Computed values

MnAgF4 (P21/c, monoclinic) was studied in r²SCAN+U, where its calculated derivative of the smallest direct gap with respect to ln V equals 1.89 eV, its normalized volume derivative of the magnetic moment, (V/M)(dM/dV) equals 0.00 and its bulk modulus B equals 56.8 GPa.
NdB3O6 (C2/c) was studied in DFT (r2SCAN) (remark: 4f levels left out), where its calculated derivative of the smallest direct gap with respect to ln V equals -5.88 eV and its bulk modulus B equals 127 GPa.
La3As5O12 (I-43m, cubic) was studied in DFT (r2SCAN), where its calculated derivative of the smallest direct gap with respect to ln V equals -1.64 eV and its bulk modulus B equals 61.9 GPa.
Bi2SnTe4 (R-3m) was studied in r²SCAN+rVV10, where its calculated derivative of the smallest direct gap with respect to ln V equals 4.22 eV and its bulk modulus B equals 29.9 GPa. Experiment gives it a bulk modulus of 35 GPa (synchrotron powder XRD in a diamond anvil cell).